According to PBE, LiAg2Cl2Br (P3m1) (remark: doubtful) has a mh* (harmonic average over directions) of 0.866 m₀.
According to SevenNet-l3i5 (machine-learned potential), SnCd3HgPd3 (Pm) (+1% biaxial strain in the (100) plane) has a V/N of 19 Å^3/atom.
According to PBE, a 2D sheet of TlBr has an ionisation energy of 5.4 eV.
According to PBE, Nb2TaC3 (C2/m) (C2/m order with 44% unlike pairs) has a calculated energy gap of 0.0 eV.
At the PET-MAD-S 1.6+D3(BJ) (machine-learned potential) level, HgZn4S3Se2 (R3m) shows a C44 of 22.50 GPa, a ν (Hill average) of 0.326, an aggregate compressional wave velocity VP of 4.327 km s⁻¹, a vt (polycrystal) of 2.199 km s⁻¹ and an elastic Debye temperature θD of 263.0 K.
At the PBE+U level, Al2EuSe4 (Cccm) shows a cell parameter a of 6.259 Å, a unit-cell parameter b of 11.04 Å and a unit cell dimension c of 11.07 Å.
At the r²SCAN level, Au2ZrLi (Fm-3m) (at 2 GPa) shows a density of states within about 0.2 eV of the Fermi energy of 0.636 states/eV per atom and an average electron speed at the Fermi level of 5.319 10⁵ m/s.
According to rev-vdW-DF2, ordered GeS0.5Se0.5 (Pmn21) (+0.8% biaxial strain in the (010) plane) has a maximum distance from Se to its first-shell neighbors of 2.597 Å and an out-of-plane strain ε⊥ for the (010) orientation of -0.341 %.
At the rev-vdW-DF2 level, Sn2ZrS3Se3 (P3m1) (remark: doubtful: the gap is so narrow that the bands may be inverted) shows an electron effective mass m* of 0.48 m₀.
According to PET-OMat-S (machine-learned potential), AlWMo (I4mm) has an E_f of -0.1 eV per atom.
At the LDA level, InPdLi2 (F-43m) shows a density of states within about 0.2 eV of the Fermi energy of 0.368 states/eV per atom and an average electron speed at the Fermi level of 8.872 10⁵ m/s.
At the LDA (VWN) level, HfPt3Si4 (Pm) shows a density of states within about 0.2 eV of the Fermi energy of 0.491 states/eV per atom.
At the rev-vdW-DF2 level, ordered MoS0.5Se0.25Te1.25 (Pm) shows an E_f of -0.5 eV per atom.
At the SevenNet-l3i5 (machine-learned potential) level, Cd2FeDy4Li (R-3m) shows a C44 of 9.61 GPa.
According to SevenNet-l3i5 (machine-learned potential), a 2D sheet of ScLaGeI2 has an E_f of -1.3 eV per atom.
According to PBE, GaSr3PO7 (P63mc) (on the lattice of Ba3GaPO7) (remark: doubtful) has a mh* (harmonic average over directions) of 2.810 m₀.
At the PBEsol level, Pb3O4 (P42/mbc) (-2% uniaxial strain along [100]) shows a V/N of 19 Å^3/atom. As measured, unstrained Pb3O4 (P42/mbc) has a volume of 18.20 Å³/atom (293 K, diffraction).
According to HSE06@PBE, Mg3PAs (Cmme) (-3% biaxial strain in the (100) plane, other dimensions held) has a calculated min. direct gap of 1.465 eV.
According to PBEsol, Ni2IrFe2 (R-3m) (remark: not the ground state) has an E_f of 0.1 eV per atom.
According to SCAN, PtSeTe (P3m1) has a density of states within about 0.2 eV of the Fermi energy of 0.281 states/eV per atom and an average electron speed at the Fermi level of 4.995 10⁵ m/s.
At the PBEsol+D3(BJ) level, In2Ga5As7 (Cm) (Cm order with 48% unlike pairs) shows a calculated energy gap of 0.0 eV.
At the PET-OMat-S (machine-learned potential) level, AlInPt (F-43m) (+2.4% biaxial strain in the (001) plane) shows a V/N of 20 Å^3/atom.
According to MACE-MPA-0+D3(BJ) (machine-learned potential), ordered GaTe0.5Se0.25S0.25 (P3m1) (remark: without LO-TO splitting) has a highest phonon wavenumber at q = 0 (without LO–TO splitting) of 280 1/cm.
At the r²SCAN level, 14H-SiC (P3m1) (-0.8% uniaxial strain along [1-100]) shows a strain averaged over the two transverse directions of 0.111 %.